r2SCAN meta-GGA gives orthorhombic NiMnGe a volumetric mass density of 7.83 g cm⁻³, a ΔE vs. competing phases of 14 meV atom⁻¹, a cohesion energy of 4.24 eV/atom and a DOS at the Fermi level of 0.45 per eV per atom.

r2SCAN+rVV10 predicts that SnLu$_2$O$_5$ (Cmcm) has a modulus of rigidity of 55 GPa and a tensile modulus of 147 GPa.

r2SCAN meta-GGA gives GaSc$_4$S$_3$ (C2/m) a resistivity ρ at 300 K of 36 μΩ cm.

r2SCAN meta-GGA predicts that In$_7$Te$_{10}$ (R32) has a total magnetic moment per atom of 0.0 μ_B/atom.

r2SCAN meta-GGA predicts that Bi16O25 (I-42m) has a V/N of 17 Å^3/atom.

r2SCAN meta-GGA predicts that Mo$_2$Nb$_2$Ta (I4/mmm) has a B$_0$ of 217 GPa.

r2SCAN meta-GGA predicts that SbSeS$_5$ (P1) has a r2SCAN high-frequency relative permittivity of 5.77.

Boltzmann equation in PET-MAD, on a structure that the potential relaxed and DFT didn't gives Sc$_2$Si$_2$O$_7$ (scandium disilicate) (C2/m) (temperature: 300) a directionally averaged lattice contribution to the thermal conductivity at room temperature (MLFF + BTE) of 10.22 W/(m·K), a maximum directional lattice thermal conductivity κ$_{lat}$ at room temperature (BTE with MLIP force constants) of 11.03 W/(m·K), a smallest eigenvalue of κ$_{lat}$ (ML potential, phonon BTE, T = 300 K) of 9.43 W/(m·K), a MLIP-based Boltzmann-transport lattice thermal conductivity anisotropy (highest/lowest direction) at room temperature of 1.17, a mean phonon thermal conductivity κ$_{ph}$ at room temperature for isotopically pure material (Boltzmann transport, machine-learned force field) of 10.24 W/(m·K) and an average phonon linewidth as a percentage of frequency at room temperature from a BTE calculation with a machine learning potential (MLP) of 1.81 %. In experiments on it, the thermal conductivity is 9.3 W/(m K) (polycrystal, 295 K, steady-state thermoreflectance).

r2SCAN meta-GGA gives eta-carbide-type Fe$_3$W$_3$N a V/N of 12 Å^3/atom.

r2SCAN meta-GGA predicts that TaZr$_5$N$_6$ (C2/m) has a V/N of 12 Å^3/atom.

r2SCAN meta-GGA gives Sn$_4$NiLu (Cmmm) a modulus of rigidity of 36 GPa and a tensile modulus of 94 GPa.

r2SCANh gives ζ-niobium(V) oxide a high-frequency relative permittivity of 5.29, a min ω$_{opt}$(Γ) of 105 cm-1 and a max. Gamma-point phonon frequency (incl. LO/TO splitting) of 995 cm-1.